* WCoPt [Imm2], ε_[010] = +2%, uniaxial: DFT-r2SCAN electronic density of states near the Fermi level (within about 0.2 eV) 0.722 states/eV per atom, ⟨vF⟩ 4.373 10⁵ m/s, E_strain 3.505 meV atom⁻¹, stress along the uniaxial loading direction (positive for tension) 4.190 GPa
* Ta₃GaB₃ [Imm2]: GAM (remark: doubtful: it relaxed to a cell whose proportions differ from the given one's by over 8%) mean atomic volume 11.6 A^3/atom
* TiMnRhGe [F4̄3m], at the lattice parameters of TiMnRhSn: DFT-r2SCAN (remark: doubtful) maximum atom-resolved spin moment 3.434 μB
* MgCrO4 [Cmcm]: HSE06+BSE Eb^exc of the direct-exciton ground state 2.165 eV, energy of the lowest optically active exciton 2.121 eV
* CsCl-type RhAl: DFT-r2SCAN mean atomic volume 13.2 A^3/atom
* GaAlSe₃ [Cc], at the lattice parameters of GaAlS₃: DFT (LDA) calculated bandgap 1.28 eV
* CsRb₃Co₂O₄ [Amm2]: BEEF-vdW net magnetic moment μ 0.60 Bohr magnetons per atom
* HfNi [P4/nmm]: MACE-MPA-0 (machine-learned potential) enthalpy of formation -0.36 eV/atom; vs measured: HfNi (Cmcm): formation enthalpy = -96.6 kJ/mol (298 K, direct synthesis calorimetry)
* ordered Rb₀.₈K₀.₂H [R3̄m], at the lattice parameters of Cs₄KH₅: DFT-PBEsol (remark: without LO-TO splitting) highest-frequency Γ mode without LO–TO splitting 661 cm-1
* WRh₂Cu [I4/mmm]: DFT-HSE06 (remark: without LO-TO splitting) highest-frequency Γ mode without LO–TO splitting 243 cm-1
* Ta3NbRh4 [I4/mmm]: HSE12s calculated bandgap 0.00 eV
* Ga₂AlInAs₃Sb [Cm], (100) plane strained biaxially by +1%: DFT-PBEsol mean atomic volume 25.8 A^3/atom
* MgZnZrTiN₄ [P2/m]: DFT-HSE06 frequency of the highest optical mode at Γ in the computed cell 704.3 cm-1
* ordered PbSi₀.₂₅Ge₀.₇₅ [P3m1], (101̄0) plane strained biaxially by -0.75%: DFT-PBEsol electronic density of states near the Fermi level (within about 0.2 eV) 0.188 states/eV per atom, E_strain 0.925 meV atom⁻¹, half-trace of the in-plane stress tensor (compression negative) -0.634 GPa
* Hf2CuNi [Amm2]: DFT-PBEsol mean atomic volume 16.1 A^3/atom
* ScZrMo₄ [F4̄3m]: DFT-PBEsol room-temperature resistivity 18.0 micro-ohm cm